orthorhombic PrTeI in Pmmn by HSE06+D3 (remark: 4f levels left out) -> calculated band gap Eg 2.07 eV
tetragonal LiAgMgI₄ in I4̄ by TASK -> calculated Eg^dir − Eg (TASK) 0.00 eV
(110)-oriented cubic W₂₄Mo₇Si surface in Fm3̄m by r2SCAN -> surface energy per unit area 3.32 J/m2
trigonal Ta₂Te in P3̄m1, treated as non-magnetic by r2SCAN+rVV10 -> calculated band gap Eg 0.00 eV
tetragonal AgHg₂InS₄ in I4̄2m by r2SCAN -> shear elastic modulus 15 GPa, E 40 GPa
β-LiAsSe₂ by DD-r2SCANH with spin-orbit coupling -> calculated band gap Eg 1.10 eV; vs observed: optical gap 1.06 eV (at an unstated temperature)
Sb2AsS2 in C2/m, (20-1) surface by r2SCAN+rVV10 -> E_vac − E_VBM 4.52 eV
trigonal TlBi₃Si₆O₁₈ in P3 by r2SCANh -> mean atomic volume 13.5 Å³ per atom
tetragonal SnGeO₄ in I4₁md, neutral O-site vacancy (VO), O-rich limit by r2SCAN -> formation energy E_f 4.32 eV
LaCuI in P-3m1 by r2SCAN+rVV10 -> formation energy per atom -0.90 eV atom⁻¹
monoclinic SrErF₅ in P2₁/c by HSE06 (remark: 4f levels left out) -> calculated direct band gap 9.61 eV
orthorhombic LiHgI₃ in Cmc2₁ by HSE06+D3 -> calculated band gap Eg 2.69 eV
orthorhombic ScZr₂N₃ in Immm by r2SCAN, for its lowest face -> γs 1.57 J/m2, Φ 2.01 eV
rhombohedral ScIn₈(AsF₆)₇F₆ in R3̄ by r2SCAN -> formation energy per atom -2.36 eV atom⁻¹
(013)-oriented Pt2Mo-type VNi₂ surface, treated as non-magnetic by r2SCAN+rVV10 -> E_vac − EF 4.95 eV
rhombohedral V₃Cr₄ in R3m by r2SCAN -> degree of elongation of the equilibrium particle shape 1.02, flatness of the equilibrium crystal shape 1, surface area fraction of the dominant form on the equilibrium crystal shape 36 %, Wulff-shape surface energy Σγ_hkl A_hkl/ΣA_hkl 2.711 J/m2, formation energy E_f of 5 nm NPs 0.303 eV atom⁻¹, Wadell sphericity of the Wulff polyhedron 0.96
rhombohedral MgNiGe₂O₆ in R3 by r2SCAN+U -> calculated direct band gap 4.14 eV, calculated band gap including spin-orbit coupling 4.08 eV
cubic Ca₆TaO₈ in Fm3̄m by r2SCAN -> shear elastic modulus 73 GPa, E 179 GPa
tetragonal Ta₄SeS in P4mm by r2SCAN+D4 -> mean atomic volume 18.1 Å³ per atom
triclinic Al₁₅Sn₈WO₃₂ in P1 by r2SCAN (remark: the magnetic order is undecided) -> largest local moment 0.33 Bohr magnetons, saturation magnetization 0.01 T, energy of the lowest non-ferromagnetic order relative to the ferromagnetic state 0.0 meV per magnetic atom
triclinic Rh₇MoSe₃₆Cl₂₄ in P1 by r2SCAN+rVV10 -> compression modulus 17 GPa
orthorhombic Gd₂GeB₂O₈ in Pbcn by r2SCAN -> density ρ 6.39 g/cm^3, energy above the lowest-energy combination of other phases -8 meV atom⁻¹, cohesive energy (E_coh) 6.59 eV atom⁻¹
Cd4Se3S in Pmn21, interstitial H by the study of a defect (r2SCAN, against HSE06's band edges) -> E_f(defect) at EF = (EV + EC)/2 for the most favorable chemical potentials 1.20 eV
tetragonal Cu₂BeSiTe₄ in I4̄2m by r2SCAN+rVV10 -> formation energy per atom -0.17 eV atom⁻¹